{"compound": "Ni-Pd-Hg compound NiPdHg2", "space_group": "No. 123", "method": "DFT-r2SCAN", "remark": "doubtful", "average electron speed at the Fermi level [10⁵ m/s]": 4.660}
{"compound": "AuBiOSe", "space_group": "P4/nmm", "method": "HSE12", "calculated band gap [eV]": 0.86}
{"compound": "tantalum cadmium iodide (TaCdI4)", "space_group": "No. 12", "method": "TASK", "remark": "doubtful: a missing or small moment may come from starting with too little spin, or none", "near-Fermi-level density of states (DOS, window half-width ≈ 0.2 eV) [states/eV per atom]": 0.615}
{"compound": "COSe", "space_group": "No. 160", "system": "+1.5% isotropic strain within the (10-10) plane", "method": "rVV10", "remark": "doubtful", "directional harmonic mean hole mass ⟨1/mh*⟩⁻¹ [m_e]": 2.138}
{"compound": "strontium tantalum vanadium oxide (SrTa2V2O11)", "space_group": "No. 8", "method": "DFT-r2SCAN", "remark": "doubtful", "directional harmonic mean hole mass ⟨1/mh*⟩⁻¹ [m_e]": 2.785}
{"compound": "N-Nb2O5", "space_group": "No. 12", "method": "DFT-HSE06", "atomic volume [A^3/atom]": 14.0, "observed": "Nb2O5 (C2/c): volume 11.91 Å³/atom (diffraction)"}
{"compound": "rubidium zinc arsenide (RbZn4As3)", "space_group": "No. 123", "method": "MACE-MPA-0 (machine-learned potential)", "atomic volume [A^3/atom]": 23.5, "observed": "volume 22.52 Å³/atom (200 K, diffraction)"}
{"compound": "tantalum chromium tungsten nitride (Ta2CrWN2)", "space_group": "No. 11", "method": "DFT-r2SCAN", "calculated band gap [eV]": 0.00}
{"compound": "titanium rhenium selenide (Ti4ReSe8)", "space_group": "No. 12", "method": "DFT-PBEsol", "density [g cm⁻³]": 6.661, "⟨dNN⟩ [angstrom]": 2.499, "length of lattice vector a [angstrom]": 11.76, "unit cell dimension b [angstrom]": 7.044, "c lattice constant [angstrom]": 8.399, "lattice parameter β (conventional cell) [deg]": 133.7}
{"compound": "NbMo4Co", "space_group": "F-43m", "method": "DFT-r2SCAN", "remark": "not the ground state; doubtful", "enthalpy of formation [eV per atom]": 0.41}
{"compound": "Y3ScGeBiS2", "space_group": "No. 6", "method": "DFT-r2SCAN", "near-Fermi-level density of states (DOS, window half-width ≈ 0.2 eV) [states/eV per atom]": 0.273}
{"compound": "GaBPAs", "space_group": "No. 25", "method": "DFT-PBEsol", "remark": "doubtful: the gap is so narrow that the bands may be crossed or inverted", "calculated smallest direct gap [eV]": 0.352}